Experiment gives Sr (Fm-3m) a C44 of 9.9 GPa (from measured phonon spectra). When Sr (space group Fm-3m, no. 225) is calculated with GGA-PBEsol, the C33 is 15.5 GPa, the C44 is 15.4 GPa and the C66 is 15.4 GPa.
In the lab, HgIn2S4 (Fd-3m) shows a = 10.812 Å. We ran PBE0 on HgIn2S4 (space group Fd-3m, no. 227) and found that its a is 10.918 Å.
Measurements on NTi (Fm-3m) find a volume of 9.51 Å³/atom (diffraction). When NTi is calculated with r²SCAN, at 300 K with vibrations, the atomic volume is 9.6 Å³/atom.
When BaZrS3 (Pnma) is measured, the static permittivity is 80 (distorted perovskite (GdFeO3 type), single crystal, impedance spectroscopy). When perovskite BaZrS3 (space group Pnma) is calculated with RPBE, the ε_s is 144.0.
As measured, Bi2Mo2O9 (P21/c) has a band gap of 3.1 eV. We ran PBE0 on Bi2Mo2O9 (space group P21/c) and found that its calculated band gap is 4.71 eV.
When P2SnZn (I-42d) is measured, the static permittivity is 10 (chalcopyrite, 300 K). When chalcopyrite P2SnZn (space group I-42d, no. 122) is calculated with revPBE+D3, the ε_s is 13.7.
We ran PET-OMat (a learned potential that was trained on PBE), at its own relaxed structure and not DFT's on CaC2-type C2Lu and found that its atomic volume is 12.8 Å³/atom.
We ran GGA-PBEsol on BaMnO3 (space group P63mc) and found that its heat of formation is -2.39 eV per atom.
Experiment gives ClK (Fm-3m) a C44 of 6.25 GPa (single crystal, 293 K, ultrasonic). We ran HSE06+D3 on ClK and found that its C33 is 53.0 GPa, its C44 is 6.0 GPa and its C66 is 6.0 GPa.
Measurements on Mo2Zr (Fd-3m) find a shear modulus of 66.1 GPa (C15 Laves, polycrystal, sample with 5% Mo, corrected for porosity, ultrasonic pulse-echo). We ran RPBE on cubic Laves phase Mo2Zr and found that its shear modulus (isotropic average) is 57.2 GPa, its isotropic modulus of elasticity E is 155 GPa, its isotropic Poisson ratio ν is 0.357, its C11 is 246 GPa, its C12 is 148 GPa and its C13 is 148 GPa.
We ran BEEF-vdW on EuP2Zn2 (space group P-3m1, no. 164) and found that its atomic volume is 20.4 Å³/atom.
In the lab, I4STl6 (P4/mnc) shows a band gap of 2.04 eV (direct). When I4STl6 (space group P4/mnc, no. 128) (structure relaxed with r2SCAN+rVV10) is calculated with HISS, the calculated min. direct gap is 2.14 eV.
As measured, BrInSb2Se4 (C2/m) has a band gap of 1.35 eV (UV-vis diffuse reflectance). We ran HSE on BrInSb2Se4 (space group C2/m, no. 12) and found that its calculated min. direct gap is 1.75 eV.
When KYbW2O8 (space group C2/c) is calculated with r²SCAN+D3, the calculated min. direct gap is 0.99 eV.
We ran vdW-DF-cx on AlB2-type B2Sc and found that its C33 is 380 GPa, its C44 is 191 GPa and its C66 is 227 GPa.
In the lab, Be2C (Fm-3m) shows a volume of 6.77 Å³/atom (diffraction). We ran MACE-MPA-0 (a learned potential that was trained on PBE), at its own relaxed structure and not DFT's on Be2C (space group Fm-3m, no. 225) and found that its atomic volume is 6.5 Å³/atom.